Within G0W0 from HSE06 with spin-orbit coupling, LiAlGe7 (space group P-43m, No. 215) (start: HSE06) is found to have a G0W0 class margin of 0.51 eV and an E_inv (G0W0, negative for inverted bands) of 0.51 eV.
Within Boltzmann equation in PET-MAD, on a structure that the potential relaxed and DFT didn't, BiSc3Mo2O12 (space group P2/c) (temperature: 300) is found to have a mean LTC at 300 K (phonon Boltzmann equation, machine-learned force field) of 1.66 W m⁻¹ K⁻¹, a phonon thermal conductivity in the direction of highest conductivity at 300 K from Boltzmann transport calculations with an ML potential of 2.03 W m⁻¹ K⁻¹, a lattice thermal conductivity along the least conductive direction at 300 K (BTE, machine-learned potential) of 1.37 W m⁻¹ K⁻¹, a lattice thermal conductivity anisotropy ratio κ_max/κ_min at 300 K (BTE, machine-learned potential) of 1.48, a directionally averaged lattice thermal conductivity κL of the isotopically pure crystal at 300 K from the phonon BTE with an ML potential of 1.67 W m⁻¹ K⁻¹ and a mean ratio of phonon linewidth to phonon frequency at 300 K from the Boltzmann equation with MLIP force constants of 4.28 %.
Within DFT-r2SCAN, a (101)-oriented surface of LiInPb2 (space group P4/mmm, No. 123) is found to have an E_surf of 0.40 J/m2.
Within DFT-PBEsol, SrPd2Al2 (space group I4/mmm, No. 139) (wavelength: 633, thickness: 10) is found to have a lowest of the three principal plasma energies of 5.48 eV, a ratio of the second-largest to the largest principal plasma energy of 1, a reflectance R at λ = 633 nm of 79 %, a LSPR quality factor −ε′/ε″ (λ = 633 nm) of 1.97, a color coordinate L* of 88 and a red–green coordinate a* of -5.
Within DFT-r2SCAN, orthorhombic lanthanum yttrium oxide (space group Pnma, No. 62) is found to have a bulk modulus B0 of 144 GPa.
As measured, Be2SiO4 (R-3) has a band gap of 8.5 eV (single crystal, 300 K, estimate from VUV reflection and luminescence excitation spectra). phenacite (beryllium silicate) was studied in DFT-HSE06, where its calculated electronic band gap equals 7.89 eV.
ordered Na0.5Li0.5C6 (space group P6/mmm, No. 191) was studied in DFT-r2SCAN, where its volume per atom equals 9.3 Å³/atom.
PrCr2Si2C (space group P4/mmm, No. 123) was studied in DFT-r2SCAN (remark: 4f levels left out), where its calculated electronic band gap equals 0.00 eV.
Cu3Mn3O8 (space group P43212, No. 96) was studied in r2SCAN+U, where its ΔHf equals -1.45 eV atom⁻¹.
TiVH3 (space group R3m, No. 160) was studied in DFT-r2SCAN, where its degree of current spin polarization (negative when minority-spin dominated) equals 0.00 %, its smallest principal value of the plasma frequency tensor equals 1.64 eV, its largest principal value of the plasma frequency tensor equals 2.32 eV, its ρλ figure of merit equals 29.5 10⁻¹⁶ Ω m², its product of bulk resistivity and mean free path along the most favourable axis equals 25.3 10⁻¹⁶ Ω m² and its worst-axis ρλ product equals 44.2 10⁻¹⁶ Ω m².
Pb6TiO8 (space group P21) was studied in DFT-r2SCAN, where its shear modulus equals 10 GPa and its Young's modulus equals 25 GPa.
LiMg5Sn5VN12 (space group Pc, No. 7) was studied in r2SCAN with the gap of HSE06, with independent particles, where its extinction coefficient k of the film at 193 nm equals 1.29 and its refractive index n of the film at 193 nm equals 2.34.